DFT results

Within DFT (PBEsol), K2Rb2SeTe [R3m] is found to have an electron effective mass of 0.30 m_e. Y6Ge3Se2S [C2/m] was studied in PET-OMAD-S (machine-learned potential), where its transverse speed of sound in a polycrystal equals 2.788 km/s and its elastic Debye temperature equals 321.3 K. Within DFT (r2SCAN), Ni2Al [I4/mcm] (at 8 GPa) is found to have a lattice constant a of 5.282 Å, a lattice constant c of 4.896 Å, a density of 7.021 g/cm³, a mean distance to the nearest neighbour of 2.311 Å and a mean distance from the Al site to its 10 nearest neighbours of 2.367 Å. NiRh5 [P-6m2] was studied in DFT (r2SCAN), where its resistivity times mean free path, ρλ (mean over directions) equals 5.134 10⁻¹⁶ Ω m², its resistivity times mean free path, ρλ (in the basal plane) equals 4.515 10⁻¹⁶ Ω m² and its resistivity times mean free path, ρλ (along c) equals 7.073 10⁻¹⁶ Ω m². Within r2SCAN+D3(BJ), BaLa [Cmmm] is found to have a volume of 46.3 Å³/atom. Y2Sc2O [P4/mmm] was studied in hybrid DFT (HSE06), where its density of states within about 0.2 eV of the Fermi level equals 0.712 states/eV per atom. Within PET-OMat-S (machine-learned potential), Ta2WMo2C5 [P3m1] (remark: without LO-TO splitting) is found to have a highest zone-center phonon of 702 cm-1. Within DFT (LDA), YTl2BiSe3S [Pm] (remark: doubtful: it includes the strain energy of another functional's geometry) is found to have a formation energy of -0.89 eV/atom. Y2LuAlO [P4/mmm] (at 5 GPa) was studied in vdW-DF2, where its calculated band gap equals 0.00 eV. delafossite PdCoO2 [R-3m] was studied in DFT (r2SCAN), where its lowest optical phonon at the zone centre (negative if imaginary) equals 162.2 cm⁻¹, its resistivity from phonons at 300 K (in the basal plane) equals 3.245 μΩ cm, its resistivity from phonons at 300 K (along c) equals 958.5 μΩ cm, its electron-phonon coupling constant λ equals 0.061 and its electrons' mean free path at 300 K equals 49.04 nm. When it is measured, the resistivity is 3.65 μΩ cm (in the basal plane, 300 K, four top contacts) and the resistivity is 1070 μΩ cm (single crystal, along c, 300 K). Al3P2As [I-4m2] was studied in GW (G0W0 from PBE), where its calculated smallest direct gap equals 2.622 eV. Within DFT (PBEsol), TaPt5 [C2/m] (ε_biax = -3% in the (001) plane) is found to have a density of states within about 0.2 eV of the Fermi level of 0.608 states/eV per atom, an energy relative to the unstrained cell of 33.69 meV/atom and a mean in-plane stress, positive in tension of -11.99 GPa. Within DFT (r2SCAN), In2Ga4AsP3BiSb [C2] is found to have a mean distance from Sb to its 4 nearest neighbours of 2.693 Å and a mean distance from Bi to its 4 nearest neighbours of 2.737 Å. Within HISS, Mn3ZnC [Pm-3m] is found to have a magnetic moment of 2.26 μB/atom. Measurements on it find a saturation moment per atom of 0.6 μB (perovskite). Within PET-OMAD-S (machine-learned potential), CuSnBi [P63mc] is found to have a lowest optical phonon at the zone centre (negative if imaginary) of 35.12 cm⁻¹. Within PBEsol+D3, LaAu2ZnAl [I-4m2] is found to have a volume of 20.1 Å³/atom.